Computed values

Mg₃Rh₂Zn₄ (C2/m, monoclinic), (100) surface, 8.3 Å slab / DFT-r2SCAN / calculated Eg 0.00 eV
Fr₂SnI₄ (I4/mmm, tetragonal), (001) surface, 9.6 Å slab / DFT-HSE06 / calculated Eg 1.44 eV
MgCd4Se5 (Cm), (010) surface, 8.6 Å film / DFT-HSE06 / calculated Eg 2.48 eV
LuScO₃ (Pnma, orthorhombic) / DFT-HSE06 / calculated Eg 6.45 eV
RhPt2Bi4, (001) film, about 12 Å thick (on the ordered crystal's own axes), with Sn for the outermost Bi / DFT-PBEsol / calculated Eg 0.00 eV
Fr₂Cs₂CuBr₃ (Cmmm, orthorhombic) / DFT-HSE06 / calculated Eg 2.55 eV
Tl₅BiTe₄ (C2/m, monoclinic), (110) surface, 8.8 Å slab / HISS / calculated Eg 1.55 eV
TlMnCl3 (Pnma), (001) surface, 14.4 Å film / DFT-r2SCAN / calculated Eg 2.64 eV
CaTi2N3 (Immm), (010) surface, 10.3 Å film / DFT-PBEsol / calculated Eg 0.00 eV
ZrRhCuIn, (110) film, about 9 Å thick, with Co for the outermost Cu / DFT (LDA) / calculated Eg 0.00 eV
CoFe₂Se₄ (C2/m, monoclinic) / DFT-HSE06 / calculated Eg 0.00 eV
Ti₄CuAg₅ (Amm2, orthorhombic) / HISS / calculated Eg 0.00 eV
ZnP2 (Pna21), (100) surface, 4.6 Å film / r2SCAN+D3(BJ) / calculated Eg 1.80 eV [experiment: bulk ZnP2 (P41212): band gap = 2.18 eV (single crystal, 293 K)]
BaGa₃, thin (10-11)-oriented layer, approx. thickness 7 Å, Sn instead of the outermost Ga / DFT-HSE06 / calculated Eg 0.00 eV
Y₂PdSe (R-3m, rhombohedral) / DFT-HSE06 / calculated Eg 0.00 eV
TaRhNiCu (I-4m2, tetragonal), (100) surface, 3.8 Å slab / DFT-PBEsol / calculated Eg 0.00 eV
GaAlN2 (Pna21), (100) surface, 8.2 Å film / DFT-PBEsol / calculated Eg 2.12 eV
Hg₆SeSTe₄ (Cm, monoclinic) / mBEEF / calculated Eg 0.00 eV
NbMo₆ (R-3m, rhombohedral), (0001) surface, 19.1 Å slab / DFT (LDA) / calculated Eg 0.00 eV
SrSeO3 (P21/m), (001) surface, 18.7 Å film / DFT-HSE06 / calculated Eg 5.18 eV
Cu₃BiSe₄ (Pmn2₁, orthorhombic) / OFR2 / calculated Eg 0.00 eV
W₂Al, thin (11-20)-oriented layer, approx. thickness: 13 Å, orientation: {110} (parent cubic basis), substitution: Cu for outermost Al / DFT-HSE06 / calculated Eg 0.00 eV
CaPdAgSi₂ (I-4m2, tetragonal) / HSEsol / calculated Eg 0.00 eV
TiV₅ (P2/m, monoclinic) / DFT-HSE06 / calculated Eg 0.00 eV